rVV10 run on GeInSbTe₄ (space group R3m, rhombohedral) finished: theoretical density = 6.162 g/cm^3, mean nearest-neighbor separation = 2.995 Å, unit-cell edge length a = 4.304 Å, c-axis lattice parameter = 41.30 Å, mean bond length between the In site and its 6 nearest neighbours = 3.113 Å; vs expt.: GeInSbTe4 (trigonal): density 6.4722 g/cm³ (X-ray density from lattice parameters)
PBE+D3(BJ) run on Ca₃AsSb (space group Pm3̄m, cubic), ε_[110] = +1.2%, uniaxial finished: calculated bandgap = 0.45 eV
DFT-LDA run on K2Ca2AsBi (space group P4mm), on the lattice of K2Ca2AsSb finished: VRH shear modulus G = 11.03 GPa, Young's modulus (Voigt–Reuss–Hill average) = 28.67 GPa, elastic stiffness constant C11 = 46.40 GPa, elastic stiffness constant C12 = 5.28 GPa, elastic stiffness constant C13 = 17.97 GPa
rev-vdW-DF2 run on WHf2ZrS5Se3 (space group Pm) finished: electronic density of states near the Fermi level (within about 0.4 eV) = 0.414 states/eV per atom
WC run on CoFe (space group P6̄m2, hexagonal), (0001) biaxial strain, ε∥ = -1.5%, ε⊥ = 0 finished: net magnetic moment μ = 1.80 μB per atom; vs expt.: unstrained Fe0.5Co0.5 (Pm-3m): saturation moment per atom 2.42 μB (magnetization)
PBE+D3+SOC run on Zn₄SSeTe₂ (space group Pm, monoclinic), under an applied pressure of 1.5 GPa (remark: doubtful) finished: hole conductivity effective mass (directional harmonic mean) = 0.216 m0
PBE+U run on Ga₂MnO₅ (space group Cmcm, orthorhombic) finished: largest single-site spin moment (m_max) = 3.130 μB
SevenNet-l3i5 (machine-learned potential) run on AuAg₂Sn (space group Ama2, orthorhombic) (remark: without LO-TO splitting) finished: ω_max(Γ) = 127 1/cm
GGA-PBEsol run on InBAsSb (space group R3m, rhombohedral), under an applied pressure of 1 GPa finished: volume = 20.4 Å³ per atom
GGA-PBEsol run on TaNb₄N₅ (space group P6̄m2, hexagonal), ε_[112̄0] = +2%, uniaxial finished: volume = 10.8 Å³ per atom
PBE+D3(BJ) run on B4 zinc(II) oxide finished: B0 = 138 GPa; vs expt.: bulk modulus 143.58 GPa (wurtzite, single crystal, 293 K, adiabatic, Hill average, ultrasonic pulse)
GGA-PBE run on La₃Ti₂N₃O₄ (space group I4̄m2, tetragonal), ε = +2% along [110], all other strain components zero finished: mean nearest-neighbor separation = 2.163 Å, min. Ti–1NN distance = 1.932 Å, maximum distance from Ti to its first-shell neighbors = 2.009 Å
GGA-PBE run on WMoN₂ (space group Cc, monoclinic) (remark: doubtful: it includes the strain energy of another functional's geometry) finished: formation energy per atom = -0.31 eV atom⁻¹
DFT-LDA run on TaVWN₃ (space group Amm2, orthorhombic), under an applied pressure of 6 GPa finished: electronic density of states near the Fermi level (within about 0.2 eV) = 0.399 states/eV per atom
GGA-PBE run on Sn3SiO8 (space group Pmmm) finished: unit-cell edge length a = 3.117 Å, b lattice parameter = 6.584 Å, c-axis lattice parameter = 6.704 Å, theoretical density = 6.183 g/cm^3, mean nearest-neighbor separation = 1.968 Å, min. Si–1NN distance = 1.862 Å
GGA-PBE run on MnFePtCo₅ (space group Pmmm, orthorhombic), ε_[010] = -1%, uniaxial finished: maximum distance from Pt to its first-shell neighbors = 2.618 Å, average transverse strain = 0.321 %